{"formula": "CdNiO2", "sg": "R-3m", "case": "point defect Cd_Ni⁰, 28-atom host supercell", "xc": "DFT-PBE", "total spin magnetic moment of the cell [Bohr magnetons]": 11.99, "largest local magnetic moment (spin contribution) [Bohr magnetons]": 1.531}
{"formula": "ordered PtS1.5Te0.5", "sg": "P3m1", "case": "point defect Pt_i⁰, 24-atom host supercell", "xc": "PBE+D3(BJ)", "DOS within ~0.4 eV of EF [states/eV per atom]": 0.316}
{"formula": "InBP2", "sg": "R3m", "case": "(11-20) surface, 5.5 Å film", "xc": "revPBE+D3(BJ)", "remark": "doubtful: the gap is so narrow that the bands may be crossed or inverted", "computed E_gap [eV]": 0.11}
{"formula": "AgCoAl", "sg": "I4mm", "case": "(100) slab, t_film = 8.7 Å", "xc": "DFT-r2SCAN", "DOS within ~0.2 eV of EF [states/eV per atom]": 0.716}
{"formula": "pyrite-type IrO2", "xc": "DFT-r2SCAN", "unit cell dimension a [Å]": 4.881}
{"formula": "LaFeSi", "sg": "P4/nmm", "case": "point defect Ni_Fe, on 1 of 8 sublattice sites", "xc": "PET-OMat-S (machine-learned potential)", "substitution energy [eV]": -0.31}
{"formula": "TaWC", "sg": "P3m1", "case": "(11-20) slab, t_film = 7.7 Å", "xc": "DFT-PBE", "remark": "doubtful: it includes the strain energy of another functional's geometry", "E_surf [J/m^2]": 3.57}
{"formula": "ordered W0.5Mo0.5C", "sg": "P-3m1", "xc": "DFT-PBE", "cell volume per atom [Å^3/atom]": 10.6}
{"formula": "As3P", "sg": "R-3m", "case": "(10-11) surface, 16.2 Å film", "xc": "HSEsol", "remark": "doubtful", "E_vac − EF [eV]": 4.45}
{"formula": "TaNbAsP", "sg": "Imm2", "xc": "DFT-PBE", "DOS within ~0.2 eV of EF [states/eV per atom]": 0.150, "average vF [10⁵ m/s]": 3.314}
{"formula": "Mg4ZrSnO8", "sg": "P2/m", "case": "Bi substituting for Mg (site 2 of 2), 25% Bi", "xc": "DFT-HSE06", "computed energy gap between occupied and unoccupied states [eV]": 0.000}
{"formula": "RbTlGa2Se2Te2", "sg": "F222", "xc": "DFT-PBEsol", "energy of mixing ΔE_mix (reference states: TlGaSeTe and RbGaSeTe, both in space group Fmmm) [meV per atom]": 2.802}
{"formula": "fcc Ni", "case": "(311) slab, t_film = 14.5 Å", "observed": "bulk Ni (Fm-3m): band gap = 0 eV (a metal, no gap)", "xc": "DFT (LDA)", "computed E_gap [eV]": 0.00}
{"formula": "chalcopyrite CuInS2", "sg": "I-42d", "observed": "a = 5.528, c = 11.08 Å (chalcopyrite, 298 K)", "xc": "DFT-PBEsol", "unit cell dimension a [Å]": 5.488, "c-axis length [Å]": 11.04}
{"formula": "LaYNb2O8", "sg": "P2", "xc": "DFT-PBE", "harmonic mean of the directional hole effective masses [m_0]": 1.971}
{"formula": "BN", "sg": "P-6m2", "case": "2D sheet, 3L", "observed": "BN (hexagonal (layered), P63/mmc): smallest direct gap = 6.42 eV (film, 300 K, photocurrent excitation spectroscopy)", "xc": "DFT (LDA)", "computed minimum direct energy gap [eV]": 4.436}